Calculated properties

1. WMn2Al (Fm-3m): r2SCAN (remark: doubtful) average volume per atom 14.2 Å³/atom
2. NbW2Mo (P2/m), (001) in-plane biaxial strain of -1%: r2SCAN average volume per atom 16.1 Å³/atom
3. Al3P2As (Pmm2): PET-OMat-S+D3(BJ) (machine-learned potential) average volume per atom 21.0 Å³/atom
4. HfZr2NbO8 (Pmm2), -3% uniaxial strain along [100]: PBE average volume per atom 11.1 Å³/atom
5. GeBi2S2Te2 (Imm2): PBE average volume per atom 30.9 Å³/atom
6. RbYCr2O6 (P4/mmm), -3.6% [100] uniaxial strain: MACE-MPA-0 (machine-learned potential) average volume per atom 11.5 Å³/atom
7. rock salt MgS: revPBE average volume per atom 18.6 Å³/atom; vs experiment: volume = 17.61 Å³/atom (diffraction)
8. half-Heusler ErNiSb, (001) in-plane biaxial strain of -2.25%: MACE-MPA-0 (machine-learned potential) average volume per atom 20.4 Å³/atom; vs experiment: unstrained ErNiSb (F-43m): volume = 20.55 Å³/atom (diffraction)